First-principles data

| Compound | Symmetry | System | Functional | Remark | Result | measured |
|---|---|---|---|---|---|---|
| Nb9Fe4Ge | No. 140 | - | PBE | - | largest atomic spin magnetic moment 1.620 μB | - |
| Cs2NaFe3F12 | No. 12 | - | PBE+U | - | largest atomic spin magnetic moment 4.420 μB | - |
| Cr2OsO6 | No. 136 | - | r²SCAN | - | largest atomic spin magnetic moment 2.740 μB | - |
| IrMn | No. 123 | +3% uniaxial strain along [110], other dimensions held | LAK | doubtful | largest atomic spin magnetic moment 3.345 μB | - |
| La2NiTiO6 | No. 123 | - | PBEsol | doubtful | largest atomic spin magnetic moment 0.270 μB | La2NiTiO6 (P21/c): ordered moment 2.05 μB (for Ni, 1.5 K, neutron powder diffraction) |
| Cs2AgCrCl6 | No. 164 | -1% uniaxial strain along [11-20] | LDA | - | largest atomic spin magnetic moment 3.052 μB; total energy per atom referenced to zero strain 0.300 meV atom⁻¹; uniaxial stress (tension positive) -0.383 GPa | - |
| MgMn3Te4 | P-4m2 | - | r²SCAN | - | largest atomic spin magnetic moment 4.173 μB | - |
| spinel Co2AlO4 | - | - | r²SCAN | - | largest atomic spin magnetic moment 2.829 μB | - |
| VCuBr2F | No. 10 | at 5 GPa | r²SCAN | - | largest atomic spin magnetic moment 2.634 μB | - |
| VSn2S6 | No. 164 | - | HSEsol | - | largest atomic spin magnetic moment 1.197 μB | - |
| MnC2O6 | No. 14 | - | LDA | - | largest atomic spin magnetic moment 2.773 μB | - |
| B8 FeO | - | - | HSE06 | - | largest atomic spin magnetic moment 3.452 μB | FeO (Fm-3m): ordered moment 4.03 μB (for Fe, for the composition Fe₀.₉₉O, at 8 K, by neutron diffraction, on a powder) |
| ZrTa2RuCo | No. 123 | - | PBE | - | largest atomic spin magnetic moment 1.220 μB | - |
| MnBi2P2I2 | R-3m | - | LDA (VWN) | - | largest atomic spin magnetic moment 4.089 μB | - |
| LiFe5O4F8 | No. 65 | - | PBE+U | - | largest atomic spin magnetic moment 4.330 μB | - |
| Eu5Ta4O15 | No. 164 | - | PBE+U | - | largest atomic spin magnetic moment 6.730 μB | - |
| Bi2FeAlO6 | No. 12 | - | LDA | doubtful | largest atomic spin magnetic moment 2.093 μB | - |
| Co3Nb4O13 | No. 160 | - | PBE+U | - | largest atomic spin magnetic moment 2.670 μB | - |
| La2FeAlO6 | P4/mmm | - | PBE | doubtful | largest atomic spin magnetic moment 2.112 μB | - |
| Fe4Cu13Si4 | No. 216 | - | PBE | - | largest atomic spin magnetic moment 1.560 μB | - |
| spinel MnIn2O4 | - | - | PBEsol | - | largest atomic spin magnetic moment 4.373 μB | - |
| NaMn3Fe2O8 | No. 160 | - | r²SCAN | - | largest atomic spin magnetic moment 4.130 μB | - |
| Li2MnF4 | No. 95 | - | r²SCAN | - | largest atomic spin magnetic moment 4.610 μB | - |
| VAu2Cu | Fmmm | - | PBE | - | largest atomic spin magnetic moment 2.350 μB | - |
| CdMnS2 | No. 12 | +3% biaxial strain in the (001) plane | PBEsol | - | largest atomic spin magnetic moment 4.138 μB | - |
| LiNbO3-type InFeO3 | - | - | r²SCAN | not the ground state | largest atomic spin magnetic moment 4.143 μB | - |
| MgFeF4 | No. 65 | -0.75% uniaxial strain along [001] | PBEsol | - | largest atomic spin magnetic moment 3.576 μB; total energy per atom referenced to zero strain 0.324 meV atom⁻¹; uniaxial stress (tension positive) -0.680 GPa | - |
| PdNiAg2 | No. 47 | +0.8% biaxial strain in the (010) plane | r²SCAN | - | largest atomic spin magnetic moment 0.845 μB | - |
| Lu2FeCo3 | No. 194 | - | PBE | - | largest atomic spin magnetic moment 2.250 μB | - |
| Sc2Fe2In | No. 127 | - | PBE | - | largest atomic spin magnetic moment 2.000 μB | - |
| CoMg3O4 | Pm | - | HSE06 | - | largest atomic spin magnetic moment 2.471 μB | - |
| Mn2OSe | No. 115 | - | HSEsol | - | largest atomic spin magnetic moment 4.257 μB | - |